Calculated properties

Mg3Ag13 [P4mm], Cd substituting for Ag (site 8 of 9), 1 in 26
functional: DFT-PBE
remark: doubtful
average DOS within approximately ±0.4 eV of the Fermi level: 0.229 states/eV per atom

In2GaAs3 [I-4m2, no. 119], (100) facet, 6.3-Å-thick slab
functional: DFT-r2SCAN
calculated bandgap: 0.48 eV

AuCu3-type ScIn3 [Pm-3m]
functional: DFT-PBEsol
unit-cell parameter a: 4.456 Å
calculated density: 7.309 g/cm^3
average distance from each atom to its closest neighbor: 3.151 Å
minimum nearest-neighbour distance: 3.151 Å
expt.: a = 4.46 Å (diffraction)

rhombohedral perovskite LaAlO3, point defect Fe_{Al}, site fraction 1/8
functional: PBE+U
M_tot per cell: 5 μB
largest single-site spin moment (m_max): 4.173 μB

KSbO3 [R-3, no. 148]
functional: r2SCAN+D3(BJ)
calculated min. direct gap: 3.799 eV

In4GaP4As [Cm], (010) surface, 6.2 Å film
functional: DFT-PBEsol
EA: 4.69 eV

HfSnO4 [P2_1/m, no. 11], (100) facet, 11.3-Å-thick slab
functional: DFT (LDA)
calculated bandgap: 2.06 eV

InGaAlP3 [Cm], (010) surface, 3.9 Å film
functional: HSE06@PBE
calculated bandgap: 2.72 eV

WC-type NbN [P-6m2, no. 187]
functional: DFT-PBE
remark: doubtful: it includes the strain energy of another functional's geometry
formation energy per atom: -1.17 eV/atom
expt.: NbN (phase not stated): formation enthalpy = -56.2 kcal/mol (298 K)

GeSiN2O [Cm, no. 8]
functional: DFT-PBE
unit-cell parameter a: 5.674 Å
unit-cell edge length b: 9.167 Å
lattice parameter c: 5.034 Å
calculated density: 3.671 g/cm^3
average distance from each atom to its closest neighbor: 1.721 Å
∠(a, c) of the conventional cell: 90.52 degrees

Fe2PtNi9 [P-3m1]
functional: DFT-PBE
B0: 200 GPa

ZrVS4 [P-6m2, no. 187], point defect As_{S} (next to 3 Zr), +1% biaxial strain in the (0001) plane, 1/16 doping
functional: MACE-MPA-0 (machine-learned potential)
remark: doubtful: it includes the strain energy of another functional's geometry
energy of substitution: 1.92 eV

GaAlAsSb [R3m], (11-20) surface, 10.5 Å film
functional: DFT-PBEsol
VBM depth below vacuum: 4.84 eV

LiCdO2 [R-3m, no. 166], (11-20) facet, 4.8-Å-thick slab
functional: DFT-PBEsol
WF: 5.43 eV

thiospinel CuCo2S4, point defect Si_{Co}, doped with 25% silicon
functional: DFT-PBEsol
average DOS within approximately ±0.4 eV of the Fermi level: 0.457 states/eV per atom

ordered GeSe0.5Te0.5 [Cm, no. 8], (010) facet, 10.1-Å-thick slab
functional: DFT-r2SCAN
EA: 4.11 eV

GeS, sheet
functional: DFT-PBE
calculated bandgap: 1.24 eV

AgPd2AuSn2 [P-3m1, no. 164], (10-10) facet, 4.0-Å-thick slab
functional: DFT (LDA)
WF: 4.55 eV

ordered W0.75Mo0.25Si2 [Immm, no. 71], (010) facet, 7.9-Å-thick slab
functional: DFT-PBE
WF: 4.47 eV

CuPt-ordered In0.5Al0.5P [R3m, no. 160], neutral point defect H_{i}, relative to the pure elements, supercell of 28 atoms
functional: r2SCAN+D3(BJ)
remark: doubtful: it includes the strain energy of another functional's geometry
formation enthalpy: 2.03 eV

ordered HfVGe0.5Si0.5 [P4mm, no. 99], point defect Zr_{V}, site fraction 1/8
functional: PET-OMAD-S (machine-learned potential)
energy of substitution: 0.43 eV

B2 PdAl [Pm-3m, no. 221], (110) facet, 4.4-Å-thick slab
functional: DFT-PBE
calculated bandgap: 0.00 eV

Zn15PS14 [Cm, no. 8]
functional: DFT-PBE
remark: doubtful
largest single-site spin moment (m_max): 0.018 μB

Pd2PtNi5 [P4/mmm, no. 123], point defect Fe_{Pd}, doped with 25% iron
functional: DFT-PBE
average DOS within approximately ±0.4 eV of the Fermi level: 1.294 states/eV per atom
spin polarization near the Fermi level: -53.00 %
M_tot per cell: 11.02 μB
largest single-site spin moment (m_max): 2.915 μB